Calculated properties

Calculations on barium chromium chloride (BaCr<sub>2</sub>Cl<sub>6</sub>) in Cmcm, orthorhombic with PBE yield a ΔH<sub>f</sub> of -1.49 eV per atom. With PBE, we obtain for vanadium cobalt silicide (VCoSi) in Pnma, orthorhombic a volume of 12.0 Å3/atom. In the lab, it shows a volume of 12.23 Å³/atom (293 K, diffraction). Calculations on zinc vanadium oxide (ZnV<sub>2</sub>O<sub>4</sub>) in Fd-3m, cubic with r2SCAN yield a maximum local magnetic moment of 1.44 μ_B and a net magnetization of 0.00 T. As measured, it has an ordered moment of 0.65 μB (for V, in the slightly tetragonal phase below 51 K, at 1.8 K, by neutron diffraction, on a powder). With r2SCAN, we obtain for calcium manganese zinc germanide (CaMn<sub>4</sub>Zn<sub>4</sub>Ge<sub>4</sub>) in Imm2, orthorhombic a crystallographic density D<sub>x</sub> of 6.45 g/cc, an E<sub>hull</sub> (compound itself excluded from the hull) of 128 meV per atom, a cohesive energy of 2.93 eV per atom and a density of states at the Fermi energy of 0.44 per eV per atom. Calculations on B2 HgTe with r²SCAN+D4 yield a volume of 26.7 Å3/atom. Experimentally, HgTe (F-43m) has a volume of 34.01 Å³/atom (diffraction). Calculations on manganese iron arsenide (MnFe<sub>2</sub>As) in Cmcm, orthorhombic with r2SCAN yield a total magnetic moment per atom of 0.00 μB/atom. Calculations on nickel beryllium silicide (Ni<sub>2</sub>Be<sub>2</sub>Si) in P-4c2, tetragonal with r2SCAN yield a crystallographic density D<sub>x</sub> of 5.18 g/cc, a cohesive energy of 4.46 eV per atom and a density of states at the Fermi energy of 0.183 per eV per atom. Calculations on Fe<sub>2</sub>SiSe<sub>4</sub> in I-42m, tetragonal with r2SCAN yield a volume of 26.1 Å3/atom. With r2SCAN, we obtain for the Ni-Cd compound NiCd<sub>2</sub> in P4/mmm, tetragonal a crystallographic density D<sub>x</sub> of 8.29 g/cc, a cohesive energy of 2.27 eV per atom and a density of states at the Fermi energy of 0.49 per eV per atom. With r2SCAN, we obtain for scandium manganese germanide (ScMnGe) in P4/nmm, tetragonal a volume of 17.4 Å3/atom. With r²SCAN+U, we obtain for Mn<sub>2</sub>GeRuO<sub>6</sub> in R3, rhombohedral a crystallographic density D<sub>x</sub> of 5.87 g/cc and an E<sub>hull</sub> (compound itself excluded from the hull) of 32 meV per atom. Calculations on fergusonite LaNbO<sub>4</sub> with PBEsol yield a volume of 13.6 Å3/atom. As measured, it has a volume of 13.85 Å³/atom (diffraction). Calculations on RbCoO2 in I-42d with r²SCAN linear response, Monte Carlo yield a T_N (linear response) of 800 K. Calculations on Zn(CN)2 in P-43m with r²SCANh yield a total magnetic moment per atom of 0.00 μB/atom. Calculations on cesium potassium sodium antimonide (Cs<sub>3</sub>K<sub>2</sub>NaSb<sub>2</sub>) in P3m1, trigonal with PBE yield a ΔH<sub>f</sub> of -0.39 eV per atom. Calculations on LiBi<sub>2</sub>SbO<sub>6</sub> in R3, rhombohedral with DD-r²SCANH with spin-orbit coupling yield an excess of the smallest direct bandgap over the fundamental bandgap at the DD-r2SCANH level of 0.19 eV. With PBE, we obtain for the Fe-Ni compound FeNi in Pm-3m, cubic a total magnetic moment per atom of 1.76 μB/atom. In the lab, FeNi (alloy, Fm-3m) shows a saturation moment per atom of 1.64 μB (magnetic induction). Calculations on the Ba-Pt compound Ba<sub>2</sub>Pt in R-3m, rhombohedral with r²SCAN+rVV10 yield a theoretical E<sub>g</sub> of 0.00 eV. Calculations on barium rhodium oxide (Ba<sub>3</sub>RhO<sub>5</sub>) in P4/mmm, tetragonal with r2SCAN (remark: the magnetic order is undecided) yield a maximum local magnetic moment of 0.57 μ_B, a net magnetization of 0.00 T, an absolute spin polarisation at the Fermi level of 0.0 % and a magnetic energy difference ΔE = E<sub>other</sub> − E<sub>FM</sub> (lowest-energy other order) of -1 meV per magnetic atom. Calculations on BeSiAsP in Cc, monoclinic with r2SCAN yield a theoretical E<sub>g</sub> of 1.35 eV. Calculations on the Mg-Pt-Sn compound Mg<sub>2</sub>Pt<sub>2</sub>Sn in P-3m1, trigonal with PBE yield a crystallographic density D<sub>x</sub> of 9.42 g/cc, a cohesive energy of 4.10 eV per atom and a density of states at the Fermi energy of 0.40 per eV per atom. With r²SCANh, we obtain for ellisite (Tl<sub>3</sub>AsS<sub>3</sub>) in R3m, rhombohedral a total magnetic moment per atom of 0.00 μB/atom. With r2SCAN, we obtain for copper manganese oxide (CuMnO<sub>3</sub>) in R3c, rhombohedral a maximum local magnetic moment of 2.75 μ_B, a net magnetization of 0.49 T, an absolute spin polarisation at the Fermi level of 100 % and a magnetic energy difference ΔE = E<sub>other</sub> − E<sub>FM</sub> (lowest-energy other order) of 23 meV per magnetic atom. Calculations on pyrite-type SiN<sub>2</sub> with r2SCAN yield a total magnetic moment per atom of 0.00 μB/atom.